Simulation summary

formula, space group, method, result, expt.
BaMgMoO5, P63/mmc, r2SCAN, calculated direct band gap 3.43 eV, -
monoclinic La6O8(O2), "C2/m, no. 12", r2SCAN, calculated direct band gap 4.05 eV, -
monoclinic GeSb2Se6, "C2/c, no. 15", r²SCAN+rVV10, calculated direct band gap 1.52 eV, -
monoclinic SnNbO3F, "Cc, no. 9", HSE06, calculated direct band gap 3.29 eV; mass density 5.18 g cm⁻³; decomposition energy (negative if stable) 24 meV atom⁻¹, -
orthorhombic Y3AlN4, "Pca21, no. 29", r2SCAN, calculated direct band gap 0.63 eV, -
orthorhombic boron oxyfluoride, "Pnma, no. 62", HSE06, calculated direct band gap 8.91 eV, -
InGa3S6, P31, r²SCAN+rVV10, calculated direct band gap 2.32 eV, -
Zr2GeO6, C2/c, r2SCAN, calculated direct band gap 4.60 eV, -
cubic sodium tantalate, "Fd-3m, no. 227", r²SCANh, calculated direct band gap 4.40 eV; calculated band gap in the presence of spin-orbit coupling 4.03 eV; mass density 5.98 g cm⁻³; decomposition energy (negative if stable) 106 meV atom⁻¹, "NaTaO3 (Pnma): band gap = 3.91 eV, density = 7.127 g/cm³ (single crystal); NaTaO3 (perovskite, Pnma): band gap = 4.0 eV (powder, diffuse reflectance)"
monoclinic Na2NiSiO4, "P2/m, no. 10", HSE06, calculated direct band gap 4.62 eV, -
rhombohedral Ca6La2NiMn3Ge4O24, "R-3, no. 148", HSE06, calculated direct band gap 2.08 eV, -
orthorhombic calcium scandate, "Pmmn, no. 59", HSE06, calculated direct band gap 5.34 eV, -
trigonal Tl2UO6, "P321, no. 150", HSE06, calculated direct band gap 2.74 eV, -
Li3Fe2O5, P-1, r²SCAN+U, calculated direct band gap 0.98 eV, -
triclinic Cs12Pb12B12Se37, "P1, no. 1", HSE06, calculated direct band gap 2.72 eV; calculated band gap in the presence of spin-orbit coupling 2.38 eV, -
rhombohedral Ca7Cd25Al16As16S32, "R3m, no. 160", HSE06, calculated direct band gap 1.81 eV, -